Calculated properties

## Ge [Cmcm]
DFT (r2SCAN) results
volume: 23 Å³/atom
experiment: Ge (Fd-3m): volume = 22.63 Å³/atom (diffraction)

## Sc₂SeTe₂ [R-3m]
PBE+D3(BJ) results
density of states within about 0.2 eV of the Fermi level: 0.116 states/eV per atom

## RbTlTe [Pnma], (010) surface, 10.2 Å film
DFT-PBEsol results
theoretical band gap: 1.3 eV

## wurtzite ZnO [P63mc], P substituting for O, 1 in 18
DFT (LDA) results
net spin moment of the cell: 0.994 μB
largest spin moment on one atom: 0.419 μB

## HgCd₂ZnO₄ (11-20) [P3m1], 8.7 Å thick layer
DFT-PBEsol results
ionization energy: 5.7 eV

## CoGa₂O₄ [I4₁/amd], Al(Co) center, 1 out of 4
DFT (r2SCAN) results
remark: doubtful: the moment doesn't fit the electron count, so bands are partly filled on this k-mesh
net spin moment of the cell: 2.952 μB
largest spin moment on one atom: 2.539 μB

## ordered Si₀.₅Ge₀.₅ [Imm2], neutral Ge(Si) center, 32-atom supercell at -1.2% equibiaxial strain parallel to (110), Si-rich growth conditions
MACE-MPA-0 (machine-learned potential) results
formation energy: -0.1 eV

## Mn₂FeCoPd₂Ni₁₀ [I4/mmm]
PET-OMat-S (machine-learned potential) results
shear modulus (Hill average): 84.71 GPa
Young's modulus (Hill average): 219.6 GPa
highest zone-centre vibration of the computed cell: 281.8 cm⁻¹
energy of mixing from MnFePdNi5 and MnCoPdNi5 in the P4/mmm structure: 0.387 meV/atom

## ordered WS₁.₅Se₀.₅ [Pmc2₁], 2D form, layer number N = 1
SevenNet-0+D3(BJ) (machine-learned potential) results
cleavage energy: 0.5 J/m2

## ordered GaP₀.₈Sb₀.₂ [I-4m2]
DFT (LDA) results
remark: doubtful: it includes the strain energy of another functional's geometry
formation energy: -0.3 eV/atom

## FeB-type HfSi (100), 3.4 Å thick layer
DFT-PBE results
work function: 3.2 eV

## ordered Sn₀.₅Ge₀.₅O [P4/nmm]
r2SCAN+rVV10 results
theoretical widest gap near the Fermi level: 1.040 eV
theoretical gap between filled and empty levels: 1.040 eV

## GaAlIn₂O₆ [R3]
DFT-PBEsol results
density: 6.587 g/cm³
mean distance to the nearest neighbour: 1.958 Å
lattice constant a: 5.209 Å
lattice constant c: 13.59 Å
mean distance from Al to its 6 nearest neighbours: 1.943 Å
mean distance from In to its 6 nearest neighbours: 2.189 Å

## ZrTe [P-6m2], (11-20) surface, 7.6 Å film
DFT-PBE results
ionization energy: 3.8 eV

## CsGeBr₂Cl [Cm]
PBE+D3(BJ) results
volume: 33 Å³/atom

## Pt2GeSi [P21/m], (010) surface, 5.5 Å film
PET-OMat-S (machine-learned potential) results
surface energy: 1.2 J/m2

## MnCoSi [Pnma]
DFT-PBEsol results
volume: 11 Å³/atom
experiment: volume = 12.27 Å³/atom (diffraction)

## MgCdZn2Te4 [Cm], (010) surface, 11.0 Å film
DFT-PBEsol results
ionization energy: 5.3 eV

## Sn₂S₂TeSe [P3m1], neutral V(Sn) center (site 4 of 4), pure-element reservoirs, 36-atom supercell
PBE+D3(BJ) results
formation energy: 1.1 eV

## half-Heusler TaFeSb (110), 4.2 Å thick layer
DFT (r2SCAN) results
work function: 4.2 eV

## delafossite PdCoO₂ (11-20), 8.4 Å thick layer
DFT-PBEsol results
density of states within about 0.2 eV of the Fermi level: 0.478 states/eV per atom

## TiSiC₂ (11-20) [P3m1], 4.8 Å thick layer
WC results
theoretical band gap: 0.0 eV

## ordered Hf₀.₇₅Ti₀.₂₅Se₂, Br(Se) center (site 1 of 4) in a sheet, 1 out of 24
DFT-PBEsol results
lattice constant a: 3.659 Å
lattice constant b: 12.67 Å
height between the outermost atoms: 3.239 Å
mean distance from the doped site to its 3 nearest neighbours: 2.765 Å
change in area per atom: 0.193 %

## TlSbPBr (11-20) [R3m], 6.0 Å thick layer
DFT-PBEsol results
electron affinity: 4.0 eV

## Ti₂CuAl [P4/mmm]
DFT-PBEsol results
lattice constant a: 3.812 Å
lattice constant c: 4.035 Å

## Ti₂TaNbRu₄ [R-3m], neutral Ru(Ta) center, pure-element reservoirs, 32-atom supercell
DFT (r2SCAN) results
formation energy: 1.1 eV

## VNiSi (110) [F-43m], 5.8 Å thick layer
DFT (r2SCAN) results
remark: doubtful
density of states within about 0.2 eV of the Fermi level: 0.436 states/eV per atom
spin polarisation near the Fermi level: -12.05 %
largest spin moment on one atom: 1.411 μB

## MnMoO4 [P2/c], Nb substituting for Mo, 1 in 4
DFT (LDA) results
remark: not the ground state
lattice constant a: 4.446 Å
lattice constant b: 5.415 Å
lattice constant c: 4.797 Å
mean distance from the doped site to its 6 nearest neighbours: 1.981 Å
change in volume per atom: 1.041 %

## 2H-WS2 [P63/mmc], neutral W vacancy, 24-atom cell, W-rich
r2SCAN+D3(BJ) results
formation energy: 6.6 eV

## SnGeBi₄Se₈, 2D form
HSE03 results
remark: doubtful
electron affinity: 5.7 eV

## ordered GaSb₀.₈As₀.₂ [I-4]
PET-OMat-S+D3(BJ) (machine-learned potential) results
elastic Debye temperature: 260.4 K

## LiCl (11-20) [P6₃mc], 11.8 Å thick layer
HSE06+D3(BJ) results
electron affinity: 1.4 eV